Computed values

- Au3Zn (Pm-3m), (111) surface, 9.3 Å film: LDA computed bandgap energy 0.00 eV
- wurtzite GaSb (P63mc), (11-20) surface, 12.9 Å film: LDA computed bandgap energy 0.63 eV; vs expt.: GaSb (P63mc): band gap 0.84 eV (nanostructure, monochromated valence EELS onset)
- alpha-quartz SiO2 (P3121): PW91 computed bandgap energy 5.88 eV; vs expt.: band gap 9.0 eV (quartz, approximate)
- rock-salt ScN (Fm-3m), (001) surface, 6.8 Å film: PBE computed bandgap energy 0.17 eV; vs expt.: bulk ScN (Fm-3m): band gap 0.9 eV
- zirconium silicon sulfide (#129), (100) surface, film 8.8 angstroms in thickness: HSE06 computed bandgap energy 0.00 eV; vs expt.: bulk ZrSiS (tetragonal layered, P4/nmm): band gap 0 eV (metallic, no gap)
- Al1 In2 P1 Sb2 (#8), (010) surface, film 4.4 angstroms in thickness: HSE06 computed bandgap energy 2.12 eV
- Ge2SSe (P21/m), sheet, 1 layer: rev-vdW-DF2 computed bandgap energy 1.31 eV; vs expt.: bulk Ge2SSe (alloy, Pnma): band gap 1.38 eV (polarised absorption and photoreflectance)
- As2 Ga3 P1 (#44): HSE06@PBE computed bandgap energy 1.72 eV
- sulvanite-type copper tantalum sulfide (#215): HSEsol computed bandgap energy 2.89 eV; vs expt.: optical gap 2.7 eV (at an unstated temperature, by optical absorption)
- ZrTiO4 (I-4m2): HSE06 computed bandgap energy 3.80 eV; vs expt.: ZrTiO4 (alloy, Pbcn): band gap 3.65 eV (diffuse reflectance at room temperature)
- A-type Y2O3 (P-3m1), (0001) surface, 11.6 Å film: HSE06@PBE computed bandgap energy 5.91 eV; vs expt.: bulk Y2O3 (Ia-3): band gap 5.7 eV
- Rb2BrI (P4/mmm), (110) surface, 7.1 Å film: HSE06@PBE computed bandgap energy 5.07 eV